DFT results

| Compound | Space group | Case | Functional | Calculated E_g [eV] | expt. |
|---|---|---|---|---|---|
| NbMo₂In₉ | Fmmm, #69 | - | HSE12s | 0.0 | - |
| In₂Sc₃N₅ | C2/m, #12 | - | HSE06 | 2.3 | - |
| Sn₃S₂Se₂Te₂ | P3m1, #156 | - | r2SCAN+D3(BJ) | 0.0 | - |
| Ag2AuSn2 | P3m1 | - | WC | 0.0 | - |
| cobalt monogermanide | Pnma, #62 | (010) in-plane biaxial strain of -1% | r2SCAN+rVV10+SOC | 0.0 | unstrained CoGe (P213): band gap = 0 eV (metallic, no gap) |
| Ba₁₀SrLa | I4/mmm, #139 | - | HSE06 | 0.0 | - |
| MgCd₂S₃ | P-3m1, #164 | (0001) in-plane biaxial strain of -1.5% | HLE17 | 1.8 | - |
| Hf₂Si₂TeSe | P4mm, #99 | - | PBEsol | 0.0 | - |
| HfNb₂Au₉ | P-3m1, #164 | - | TM | 0.0 | - |
| alpha-quartz silicon dioxide | P3₂21, #154 | 1.5 GPa | LDA | 6.1 | SiO2 (quartz, P3121) at ambient pressure: band gap = 9.0 eV (approximate) |
| TaMn | Pm-3m, #221 | - | LDA | 0.0 | - |
| Sr3V2O8 | R-3m | -2.4% biaxial strain in the (0001) plane | LDA | 3.6 | unstrained Sr3V2O8 (R-3m): band gap = 3.45 eV (powder, 295 K, UV-visible diffuse reflectance) |